Calculated properties

In the lab, MnNiSb (F-43m) shows a = 5.92 Å (C1_b half-Heusler). We ran DFT-PBE on C1b MnNiSb and found that its cell length a is 5.910 angstrom.
We ran DFT-PBE on AlIn3N4Ti12 [#229] and found that its cell length a is 8.367 angstrom.
When a 2D slab of BiSbSe2Te is calculated with DFT-PBEsol, the cell length a is 4.135 angstrom, the b is 7.172 angstrom and the vertical distance between the top and bottom atoms is 7.220 angstrom.
When TaSe2 (P63/mmc) is measured, a = 3.437 Å (2H) and the density is 8.66 g/cm³ (2H). We ran PBE+D3(BJ) on TaSe2 [P63/mmc] and found that its cell length a is 3.426 angstrom, its unit-cell edge length c is 12.35 angstrom, its mass per unit volume is 8.970 g/cm3, its average nearest-neighbor distance ⟨dNN⟩ is 2.594 angstrom and its mean interlayer distance is 6.173 angstrom.
When VMn2Al (Fm-3m) is measured, a = 5.897 Å. When Heusler VMn2Al [Fm-3m] is calculated with DFT-PBEsol (remark: doubtful), the cell length a is 5.742 angstrom, the mass per unit volume is 6.590 g/cm3, the average nearest-neighbor distance ⟨dNN⟩ is 2.486 angstrom and the shortest interatomic contact is 2.486 angstrom.
We ran DFT-PBEsol on a B-on-C substitution (next to 4 Mo and 2 W) in ordered W0.5Mo0.5C [#25] (B doping level: 12.5%) and found that its cell length a is 2.830 angstrom, its b is 2.904 angstrom, its unit-cell edge length c is 5.025 angstrom, its mean dopant-site bond length (CN = 6) is 2.209 angstrom and its ΔV_atom/V_atom is 1.075 %.
We ran DFT-PBEsol on a Ge-on-Ga substitution (site 3 of 3) in Al3Ga3InP7 [#8] (Ge doping level: 16.7%) and found that its cell length a is 12.88 angstrom, its b is 3.937 angstrom, its unit-cell edge length c is 11.64 angstrom, its mean dopant-site bond length (CN = 4) is 2.379 angstrom and its ΔV_atom/V_atom is 0.143 %.
We ran PBE+D3(BJ) on AlBNP [#156] and found that its cell length a is 3.161 angstrom and its unit-cell edge length c is 6.476 angstrom.
We ran DFT (LDA) on a Bi-on-Nb substitution in HfN2Nb [#164] (sublattice concentration 1/8) and found that its cell length a is 3.056 angstrom, its unit-cell edge length c is 10.89 angstrom, its mean dopant-site bond length (CN = 6) is 2.394 angstrom and its ΔV_atom/V_atom is 3.053 %.
When CdPbSSe [#156] is calculated with rev-vdW-DF2, the cell length a is 4.070 angstrom and the unit-cell edge length c is 6.987 angstrom.
When tantalum pentoxide (Ta2O5) [#65] is calculated with DFT-PBEsol, the cell length a is 3.839 angstrom, the b is 13.01 angstrom and the unit-cell edge length c is 3.860 angstrom.
When aluminum antimonide (AlSb) [#156] is calculated with DFT-PBEsol, the cell length a is 4.351 angstrom and the unit-cell edge length c is 7.154 angstrom.